crystal; symmetry; case; expt.; method; remark; result
tetragonal Ti2Si; I4/mcm; -; -; PBEsol; -; near-Fermi-level density of states (DOS, window half-width ≈ 0.4 eV) 0.667 states/eV per atom
orthorhombic Cu2GeSSe2; Cmc21; -; -; rSCAN; -; formation energy from the elements -0.3 eV per atom
orthorhombic Ti2Co2SiGe; Pmc21; 4:4 superlattice; -; r2SCAN; -; near-Fermi-level density of states (DOS, window half-width ≈ 0.4 eV) 0.707 states/eV per atom
In2SbAs; P4/mmm; 3 + 3 superlattice; -; HSE06; -; near-Fermi-level density of states (DOS, window half-width ≈ 0.4 eV) 0.436 states/eV per atom
trigonal CoNiIr4Si4; P-3m1; 2:2 superlattice; -; r2SCAN+rVV10; -; near-Fermi-level density of states (DOS, window half-width ≈ 0.4 eV) 0.329 states/eV per atom
hexagonal InTe; P63/mmc; -; InTe (I4/mcm): formation enthalpy -17.2 kcal/mol (298 K); PBEsol; -; formation energy from the elements -0.3 eV per atom
tetragonal Si2SnGe; P-4m2; 2:2 superlattice; -; PBEsol; -; "Hill shear modulus 45.42 GPa; modulus of elasticity (Hill average) 112.0 GPa; Voigt-Reuss-Hill Poisson ratio ν_VRH 0.233; empirically estimated Vickers hardness 6.858 GPa; polycrystalline longitudinal sound velocity 5.521 km s⁻¹; transverse sound velocity vt of the polycrystalline aggregate 3.257 km s⁻¹"
orthorhombic WCo; Pmma; -; -; r2SCAN; -; atomic volume 13 Å³ per atom
In; I4/mmm; -; volume 25.49 Å³/atom (diffraction); PBEsol; doubtful; atomic volume 26 Å³ per atom
tetragonal NbVC2; P4/mmm; 1:1 superlattice; -; rMS-RPBEl; -; calculated band gap 0.0 eV
hexagonal CsKBa2Sb2; P-6m2; 2:2 superlattice; -; PET-OMAD-S+D3(BJ) (machine-learned potential); -; atomic volume 36 Å³ per atom
massicot (PbO); -; -; band gap 2.8 eV (massicot (β), approximate value); r2SCAN+rVV10; -; calculated band gap 2.4 eV
orthorhombic Ta5Nb5Mn2; Pmmm; 1:1 superlattice; -; SevenNet-l3i5 (machine-learned potential); -; atomic volume 17 Å³ per atom
tetragonal MgCdSe2; I-42d; -; -; r2SCAN; -; formation energy from the elements -1.1 eV per atom
monoclinic Ta2SnMoS6Se2; Pm; 2:2 superlattice; -; r2SCAN+rVV10; -; "Mo–neighbour distance averaged over the 6 closest atoms 2.490 Å; Sn–neighbour distance averaged over the 6 closest atoms 2.631 Å"
trigonal Sn4S5Se2Te; P3m1; -; -; HSE06+D3(BJ); doubtful: it includes the strain energy of another functional's geometry; formation energy from the elements -0.5 eV per atom